First-principles data

Crystal  Space group  System  Theory  Remark  Result  observed
strontium ruthenium oxide (SrRuO$_3$)  Pnma  -  r²SCAN  -  rigidity modulus 78 GPa; Young's modulus E 205 GPa  shear modulus 60.1 GPa (sound velocities), Young's modulus 161 GPa (sound velocities)
CrNbO4  P-421m  -  r²SCAN  -  bulk modulus 226 GPa  CrNbO4 (alloy, P42/mnm): bulk modulus 180 GPa
Ta2NiS6  P-31m  -  r2SCAN+rVV10  -  calculated E$_g$ (direct) 0.72 eV  -
Ge1 Sb1 Ta5 W17  P4mm  -  r²SCAN  -  rigidity modulus 112 GPa; Young's modulus E 297 GPa  -
Ga3 S11 Te1 Y15  P1  ($\bar{2}$31) surface  r²SCAN  -  NH$_3$ adsorption energy ΔE$_{ads}$ in the molecular state from r2SCAN -1.04 eV  -
Ga(OH)F2  Pnma  -  HSE06  -  calculated E$_g$ (direct) 6.28 eV; calculated band gap with SOC 6.27 eV  -
Ni20GaGe2B6  Fm-3m  -  r²SCAN  -  net magnetic moment μ 0.00 μB per atom  -
potassium tantalum selenide (KTaSe$_3$)  Pnma  -  DD-RSH-CAM with spin-orbit coupling  -  calculated minimum direct energy gap less the fundamental gap with the dielectric-dependent range-separated hybrid DD-RSH-CAM 0.19 eV  -
MgO  P63/mmc  -  HSE06  -  calculated band gap 5.62 eV  MgO (rock-salt, Fm-3m): band gap 7.8 eV (approximate)
H1 Hf1 O4 Sc1  P2$_1$/c  -  r²SCAN  -  formation energy from the elements -3.21 eV/atom  -
intermetallic TaW  Cmmm  -  r2SCAN+rVV10  -  bulk modulus 262 GPa  -
Tl2ZnB2O5  C2  -  HSE06  -  calculated band gap 3.78 eV  -
NdMo2Fe10  Immm  -  r²SCAN  4f moments left out  net magnetic moment μ 1.80 μB per atom  NdMo2Fe10 (ThMn12 type, I4/mmm): saturation moment per atom 0.969 μB (293 K)
CdSiP2  I-42d  -  r2SCAN+rVV10  -  atomic volume 21.0 Å^3/atom  -
Sr2Ca3V3O13  P-6  -  r2SCAN+rVV10  -  density ρ 3.66 g cm⁻³; cohesive energy per atom 6.04 eV/atom  -
tetragonal perovskite NaTaO$_3$  -  -  HSE06  -  calculated band gap 3.81 eV  NaTaO3 (orthorhombic, Pnma): band gap 4.1 eV (direct)
Mg3CdS4  Pmn21  (210) surface  r2SCAN+rVV10  -  surface energy per unit area 0.67 J m⁻²  -
intermetallic BaAu$_4$In$_4$  P4$_2$/nmc  (210) surface  r²SCAN  -  surface energy per unit area 0.65 J m⁻²  -
ordered Sc$_{0.8}$In$_{0.2}$N  I4/m  -  r²SCAN  -  density ρ 5.21 g cm⁻³; decomposition energy ΔE$_d$ (compound minus competing phases) 59 meV/atom; cohesive energy per atom 5.95 eV/atom  -
O3 Se1 Zn1  Pnma  substitutional lithium impurity at the zinc site  r2SCAN+rVV10, against HSE06's band edges  -  E$_A$ − E$_V$ of the dopant 0.77 eV; deepest defect energy level (above the VBM or below the CBM, whichever is closer) 0.77 eV  -
La2Ni2Zn  Immm  (011) surface, no spin  r²SCAN  -  work function 2.45 eV  -
As8 Ga1 O32 Sc7  I$\bar{4}$2m  neutral missing oxygen atom  r²SCAN  -  change in total cell magnetization due to one vacancy 0.00 μ_B  -
Cu2 F2 H3 K1 O8 P2  C2/m  -  r²SCAN  -  highest magnetic moment on any atom 0.73 μ_B; saturation magnetization 0.00 T; FM stabilisation energy against the most favourable competing order -1 meV per magnetic atom  -
ordered Ni$_2$Sn$_{0.5}$Ge$_{0.5}$  P2$_1$/m  (001) surface, nonmagnetic calculation  r²SCAN  -  surface energy per unit area 1.34 J m⁻²  -
Ge2 Si1  P$\bar{4}$2m  -  r²SCAN  -  formation energy from the elements 0.01 eV/atom  -
Li2MoO4  R-3  -  HSE06  -  net magnetic moment μ 0.00 μB per atom  -
C4 Hf2 Lu4 O1  P$\bar{3}$m1  -  r²SCAN  -  net magnetic moment μ 0.00 μB per atom  -
RbBa7Lu4Bi4O24  P-43m  -  r²SCAN  -  net magnetic moment μ 0.00 μB per atom  -
Pt4In  P4/m  -  a learned potential, on slabs that it relaxed and DFT didn't  -  mean surface energy γ of the equilibrium morphology (slabs relaxed by ML force field, not by DFT) 2.03 J m⁻²; relative area of the predominant {hkl} family on the equilibrium crystal shape (ECS), from MLIP-optimized slabs without DFT reoptimization 69 %; equilibrium morphology flatness from MLFF-optimised slabs without DFT re-optimisation 1; equilibrium morphology elongation (slabs optimised with an ML potential, not with DFT) 1; equilibrium morphology sphericity (slabs optimised by ML potential, not by DFT) 0.93  -
strontium scandium antimonide (SrScSb)  P4/nmm  -  r2SCAN+rVV10  -  atomic volume 29.8 Å^3/atom  -
zirconium nickel antimonide (ZrNiSb)  Pnma  -  r²SCAN  -  density ρ 8.45 g cm⁻³; decomposition energy ΔE$_d$ (compound minus competing phases) 42 meV/atom; cohesive energy per atom 4.98 eV/atom; N(E$_F$) 0.48 per eV per atom  -
ZrWCo4  F-43m  -  r²SCAN  -  atomic volume 13.2 Å^3/atom  -